Calculated properties

With OFR2, we obtain for Y5S6 (space group C2/m) a density of states within about 0.4 eV of the Fermi level of 0.364 states/eV per atom. With rev-vdW-DF2, we obtain for trigonal Mo2 Se2 Te4 V1 (space group P3m1) (biaxial ε$_{∥}$ = +2%, (0001) plane) a volume of 25.0 Å³ per atom. With r²SCAN, we obtain for V4PbSiN2 (space group P2/m) a bulk modulus of 143 GPa. With optB88-vdW, we obtain for orthorhombic Al1 La2 Si1 (space group Amm2) (biaxial ε$_{∥}$ = -4.5%, (010) plane) a volume of 26.3 Å³ per atom. With AM05, we obtain for tetragonal Al3 Ga1 La2 Rh4 (space group P-4m2) a volume of 18.4 Å³ per atom. Calculations on monoclinic C$_{5}$H$_{4}$O$_{3}$ (space group P2$_{1}$/c) (6 GPa) with r2SCAN+D4 yield a volume of 7.8 Å³ per atom. In experiments on C5H4O3 (P21/c) at ambient pressure, the volume is 10.32 Å³/atom (293 K, diffraction). Calculations on rhombohedral Hg2 Mg3 Se1 Te4 (space group R3m) (biaxial ε$_{∥}$ = -1%, (0001) plane) with HSE yield a lattice constant a of 4.494 Å, a lattice constant c of 55.75 Å, a density of 5.433 g/cm³, a mean distance to the nearest neighbour of 2.749 Å, a shortest distance from Mg to its first shell of neighbours of 2.669 Å and a longest distance from Mg to its first shell of neighbours of 2.807 Å. With GGA-PBEsol, we obtain for ScNiCr2O6 (space group R3) (-1.2% uniaxial strain along [11-20]) a theoretical band gap of 0.00 eV. Calculations on monoclinic Nb1 Ni4 Ru2 Si10 W1 (space group C2) with LDA yield a theoretical band gap of 0.00 eV. With MACE-MPA-0+D3(BJ) (machine-learned potential), we obtain for cubic Ir1 Li1 Si1 Zr1 (space group F-43m) a shear modulus (Hill average) of 89.57 GPa, a Young's modulus (Hill average) of 238.3 GPa, an elastic constant C11 of 313.8 GPa, an elastic constant C12 of 194.5 GPa, an elastic constant C44 of 117.7 GPa and a Poisson's ratio (Hill average) of 0.330. With BEEF-vdW, we obtain for monoclinic cobalt digermanide (CoGe$_{2}$) (space group C2/m) (biaxial ε$_{∥}$ = +2%, (001) plane) a theoretical band gap of 0.00 eV. Measurements on unstrained CoGe2 (phase not stated) find a band gap of 0 eV (metallic, no gap). With r2SCAN+D4, we obtain for monoclinic C$_{4}$H$_{9}$NO$_{4}$Se (space group Pc) a volume of 9.7 Å³ per atom.